Calculated properties

| Crystal | Space group | Method | Result | expt. |
|---|---|---|---|---|
| YNi2Al2 | I4/mmm | r2SCAN | nearest neighbours (Ni–Ni) 2.33 Å; nearest neighbours (Ni–Al) 2.42 Å; nearest neighbours (Y–Ni) 3.05 Å | - |
| NpSnCl₅ | No. 11 | r²SCAN+rVV10 | energy above hull 86 meV/atom; cohesive energy 4.02 eV/atom; density 4.56 g/cm³; formation energy with spin-orbit coupling -1.846 eV/atom | - |
| Pt₂AgGe₄ | No. 12 | r2SCAN | interband ε2 (3 eV) 15; interband ε2 (5 eV) 7.0 | - |
| Tl3UNp2S6 | C2/m | r²SCAN+rVV10 | magnetisation 0.39 T | - |
| Pr2(HPO3)3·H2O | P21/c | r2SCAN | mean Bader basin volume (Pr) 17.1 Å³; mean Bader basin volume (H) 6.2 Å³; mean Bader basin volume (P) 3.7 Å³; mean Bader basin volume (O) 16.5 Å³ | - |
| PbTi₄S₈ | No. 166 | r2SCAN | field gradient Vzz (Pb) -14.3 ×10²¹ V/m²; field gradient's asymmetry (Pb) 0.00 | - |
| C₄H₄ON₂S | No. 2 | r²SCAN+rVV10 | volume 10.4 Å³ per atom | volume = 10.68 Å³/atom (90 K, diffraction) |
| Mg₅GaSn₆ | No. 65 | r2SCAN | resistivity times mean free path along worst axis 14.5 ×10⁻¹⁶ Ω m² | - |
| YScAsTe | No. 160 | r²SCAN+rVV10 | field gradient Vzz (As) 0.69 ×10²¹ V/m²; field gradient's asymmetry (As) 0.00; quadrupole coupling size (As) 5.17 MHz; highest NQR line (As) 2.59 MHz; field gradient Vzz (Te) 3.48 ×10²¹ V/m²; field gradient's asymmetry (Te) 0.00 | - |
| K₂MgSnS₄ | No. 82 | r²SCAN+rVV10 | field gradient Vzz (Mg) 2.07 ×10²¹ V/m²; field gradient's asymmetry (Mg) 0.00; quadrupole coupling size (Mg) 9.95 MHz; highest NQR line (Mg) 2.98 MHz; field gradient Vzz (Sn) 5.93 ×10²¹ V/m²; field gradient's asymmetry (Sn) 0.00 | - |
| BiIn₂Te₄ | No. 126 | r²SCAN+rVV10 | electrons per atom (filled shells, Bi 6s) 2.0; band centre from the valence band top (filled shells, Bi 6s) -10.49 eV; electrons per atom (filled shells, Bi 6p) 2.7; band centre from the valence band top (filled shells, Bi 6p) -2.61 eV; electrons per atom (filled shells, In 5s) 1.1; band centre from the valence band top (filled shells, In 5s) -5.76 eV | - |
| In₅Ga₇ | No. 1 | r2SCAN | formation energy 0.06 eV per atom | - |